Computed values

Compound  Space group  Case  Method  Calculated band gap [eV]  experiment
HfSn3S4Se4  -  2D slab  HSE06@PBE  1.0  -
MoPtSe4  P-6m2  -  LDA (VWN)  0.0  -
CeHgSn  P6_3mc, No. 186  -  PBE+D3  0.0  -
Ru3NiGeSi3  Pm, No. 6  lattice fixed to that of Pt3NiGeSi3  GGA-PBEsol  0.0  -
In8P7As  Cm  -  GGA-PBE  0.3  -
ordered Hf0.75Ti0.25N  R-3m, No. 166  (10-10)-plane biaxial strain: +1.6%  GGA-PBEsol  0.0  -
SnHfO4  Cmmm, No. 65  -  mBJ  3.9  -
vacancy-ordered double perovskite Rb2SnBr6  Fm-3m, No. 225  -  HSE06@PBE  2.2  -
ZnCdGeSiO6  R3, No. 146  -  r2SCAN+rVV10  3.1  -
Sn4Ge3Si5  Cm  +3% biaxial strain in the (100) plane, other dimensions held  GGA-PBEsol  0.0  -
SbTaO4  Cmmm, No. 65  -  GW (G0W0 from PBE)  1.4  SbTaO4 (Pna21): band gap = 3.7 eV (powder, diffuse reflectance)
LaAuAl3  I4mm  at 6 GPa  BLYP  0.0  LaAuAl3 (I4mm) at ambient pressure: band gap = 0 eV (a metal, no gap)
ordered Ga1.5Al0.5O3  Cm, No. 8  -  GLLB-SC  5.2  Ga1.5Al0.5O3 (alloy, monoclinic beta, C2/m): band gap = 5.15 eV (film, XPS energy loss onset)
ZnGe2O5  P-1, No. 2  -  HSE06@PBE  4.0  -
PbHgSSe  P3m1, No. 156  -  HSEsol  0.9  -
ordered W0.5Mo0.5O3  P4cc, No. 103  (001)-plane biaxial strain: -1%  HSE06@PBE  2.5  -
zinc-blende AlN  -  lattice fixed to that of GaN  HSE  4.5  unstrained AlN (zincblende, F-43m): band gap = 5.34 eV
ordered PbGe0.5Si2.5  Cmm2, No. 35  +1.6% axial strain in the [001] direction  GGA-PBEsol  0.0  -
ordered Cd0.25Zn0.75O  P3m1, No. 156  -  HSE06@PBE  1.7  Cd0.25Zn0.75O (alloy, P63mc): band gap = 2.46 eV (film, near-band-edge luminescence)
wurtzite AlP  -  pressurized to 4 GPa  GW (G0W0 from PBE)  2.8  AlP (F-43m) at ambient pressure: band gap = 2.45 eV (300 K, indirect absorption edge)
monoclinic In2Ge2O7  -  -2% axial strain in the [010] direction  rev-vdW-DF2  2.0  unstrained In2Ge2O7 (C2/m): band gap = 4.43 eV
BaTiO3  Amm2  -  HSE  3.6  BaTiO3 (P4mm): band gap = 3.3 eV (n-type)
alpha-quartz GeO2  P3_121, No. 152  -  GGA-PBEsol  3.1  band gap = 6.6 eV (hexagonal, quartz type)
GaAlO3  R-3, No. 148  pressurized to 12 GPa  PBE0@PBE  6.8  GaAlO3 (alloy, R-3c): band gap = 6.45 eV (film, XPS energy-loss onset)